Crystal; Space group; System; Functional; Remark; Result; measured
CaSbSe3; R-3; -; PET-OMAD-S+D3(BJ) (machine-learned potential); -; "Voigt–Reuss–Hill shear modulus 20.79 GPa; Young's modulus (Voigt–Reuss–Hill average) 50.81 GPa; elastic tensor component C11 65.10 GPa; elastic tensor component C12 14.38 GPa; elastic tensor component C13 15.90 GPa; elastic tensor component C33 52.66 GPa"; -
Mg4VN4; P-43m; magnetic moments reversed on every other (001) plane; DFT-PBEsol; -; volume per atom 12.1 Å^3/atom; -
Ba2ZrTiO6; Pmm2; -0.8% [100] uniaxial strain; rigid-ion Morse (force field); doubtful; volume per atom 13.8 Å^3/atom; -
TaSbO5; I4mm; -; PET-OMAD-S (machine-learned potential); -; volume per atom 18.5 Å^3/atom; -
Sn3ZnO4; R3m; at p = 1 GPa; rev-vdW-DF2; -; theoretical band-gap energy 1.21 eV; -
SnGeO4; Cmmm; (001) in-plane biaxial strain of +2%; PET-OMat-S (machine-learned potential); without LO-TO splitting; maximum zone-center phonon frequency (no LO-TO splitting) 703 cm^-1; -
Ca3PCl3; Pm-3m; +2.4% shear strain between [110] and [001]; DFT-PBE; -; "total energy per atom referenced to zero strain 1.059 meV/atom; shear stress σ_s 0.528 GPa"; -
LaScSi2O7; C2; -; DFT-PBEsol; -; electron effective mass 2.15 m₀; -
Fe5Co4Ni; P4/mmm; -; EAM (force field); -; "Voigt–Reuss–Hill shear modulus 62.73 GPa; Young's modulus (Voigt–Reuss–Hill average) 168.0 GPa; elastic tensor component C11 203.1 GPa; elastic tensor component C12 160.1 GPa; elastic tensor component C13 160.1 GPa; elastic tensor component C33 203.0 GPa"; -
TaNi2; I4/mmm; -; DFT-PBE; -; "density of states within about 0.2 eV of the Fermi energy 0.434 states/eV per atom; Fermi-surface average of v_F 4.207 10⁵ m/s"; -
diamond (carbon); -; (001) in-plane biaxial strain of +3.6%; DFT-PBEsol; -; theoretical band-gap energy 2.81 eV; C (diamond, Fd-3m): band gap 5.45 eV (undoped)
GaAlSb2; P3m1; -; rSCAN; doubtful: it includes the strain energy of another functional's geometry; heat of formation -0.24 eV atom⁻¹; -
TaNbV2O8; P-1; spins ferromagnetic; DFT-PBE; -; volume per atom 11.2 Å^3/atom; -
ReAg2Cl6; R-3; -; optB86b-vdW; not the ground state; theoretical band-gap energy 0.59 eV; -
briartite (Cu2FeGeS4); -; +0.8% [001] uniaxial strain; SevenNet-0 (machine-learned potential); not the ground state; volume per atom 18.8 Å^3/atom; unstrained Cu2FeGeS4 (I-42m): volume 18.63 Å³/atom (diffraction)
In4GaAlAs6; P3m1; -; PET-OMAD-S (machine-learned potential); -; frequency of the lowest Γ-point optical mode (negative values denote imaginary frequencies) 28.49 cm^-1; -
thiospinel magnesium thiochromite; -; -; DFT-PBEsol; -; largest single-site spin moment (m_max) 2.886 Bohr magnetons; -
Mg3Zn5S8; Pm; (100) in-plane biaxial strain of -1%; HSE06@PBE; -; theoretical band-gap energy 3.56 eV; -
Ti2SnSiO8; Pmmm; -; hybrid DFT (HSE06); -; theoretical band-gap energy 2.90 eV; -
Nb2TaCN2; P3m1; -; DFT-PBEsol; -; ρλ product along [001] 34.30 10⁻¹⁶ Ω m²; -
GaAl2BN4; Cm; -; optB88-vdW; doubtful: it includes the strain energy of another functional's geometry; heat of formation -0.85 eV atom⁻¹; -
GeSi2O6; C2; +1.6% [001] uniaxial strain; PBE0; -; theoretical lowest direct band-gap energy E_dir 7.391 eV; -
HgZnSe2; R3m; -; DFT-PBEsol; -; volume per atom 25.5 Å^3/atom; -
AuSn8Sb; C222; at 2 GPa; MACE-MPA-0 (machine-learned potential); -; volume per atom 26.9 Å^3/atom; -
cubic SrTiO3; Pm-3m; -0.75% biaxial strain in the (001) plane; rigid-ion Morse (force field); -; "total energy per atom referenced to zero strain 1.114 meV/atom; direction-averaged in-plane stress σ_ip (positive for tension) -1.996 GPa"; -
In2AlN3; Cmc21; -; DFT-PBE; -; "a-axis lattice constant 10.30 Å; unit-cell edge length b 5.928 Å; lattice parameter c 5.504 Å; theoretical density 5.903 g/cc; avg. NN distance r_NN 2.000 Å; shortest bond length from In to its first coordination sphere 2.183 Å"; -
CuPt-ordered Ga2AsSb; R3m; at p = 1.5 GPa; PET-OMat-S (machine-learned potential); -; volume per atom 26.2 Å^3/atom; -
LaYAl2O6; P4/mmm; -; hybrid DFT (HSE06); -; theoretical band-gap energy 4.65 eV; -
LaCoIn3Ga; Cmcm; -; DFT-PBE; -; "a-axis lattice constant 4.441 Å; unit-cell edge length b 16.90 Å; lattice parameter c 7.186 Å"; -
Ru2Ir; P-3m1; -; DFT-PBE; -; ρλ product along [001] 6.112 10⁻¹⁶ Ω m²; -
NbMoSSe3; P3m1; ε_biax = +1% in the (0001) plane, all other strains zero; DFT (LDA); -; density of states within about 0.2 eV of the Fermi energy 0.458 states/eV per atom; -
NbRuCoAl; P4mm; -; DFT-PBEsol; -; Debye temperature from elastic wave velocities 425.4 K; -